Computed values

According to r²SCAN, MgRuP₂ (R3m) has a volume of 20 Å³/atom.
At the SevenNet-0+D3(BJ) (machine-learned potential) level, CdZn₃S₂Se₂ (P3m1) (-1.2% strain applied along the [1-100] axis) shows a volume of 22 Å³/atom.
According to SevenNet-l3i5 (machine-learned potential), HfTi₃Si₄ (Pmmm) ((001)-plane biaxial strain: +1.5%) has a volume of 16 Å³/atom.
According to PBEsol, Ge₃Hf₃N₈ (P-6) has a volume of 15 Å³/atom.
At the PBE level, 4H-ZnS shows a volume of 20 Å³/atom. Experiment gives ZnS (P63mc) a volume of 19.81 Å³/atom (4-layer polytype, diffraction).
According to rev-vdW-DF2, WAg (Pmma) has a volume of 16 Å³/atom.
At the PBEsol level, AgCu₂Al (Imm2) (-0.8% strain applied along the [001] axis) shows a volume of 13 Å³/atom.
At the PET-MAD-S 1.6 (machine-learned potential) level, GaAlN₂ (Pm) shows a volume of 11 Å³/atom.
According to LDA, Cd2Zn2S3Se (P3m1) has a volume of 22 Å³/atom.
At the PBEsol level, MnPtNi6 (P4/mmm) shows a volume of 11 Å³/atom.
At the PBEsol level, Cs₂AgBiBr₆ (Fm-3m) ((001)-plane biaxial strain: -0.8%) shows a volume of 35 Å³/atom.
At the PBE level, VReIrPt (Pmm2) (-3% biaxial strain in the (001) plane) shows a volume of 14 Å³/atom.
According to PET-MAD-S 1.6 (machine-learned potential), In₄AlP₂Sb₃ (R3m) has a volume of 30 Å³/atom.
According to BLYP+D3(BJ), CuAg7O4 (R-3m) (+1% biaxial strain in the (10-10) plane) has a volume of 17 Å³/atom.
According to MACE-MPA-0 (machine-learned potential), NaLiVO₂ (Cm) (-0.75% strain applied along the [010] axis) has a volume of 14 Å³/atom.
At the PET-OMAD-S (machine-learned potential) level, KBiZr₂O₆ (Amm2) (pressure: 8 GPa) shows a volume of 14 Å³/atom.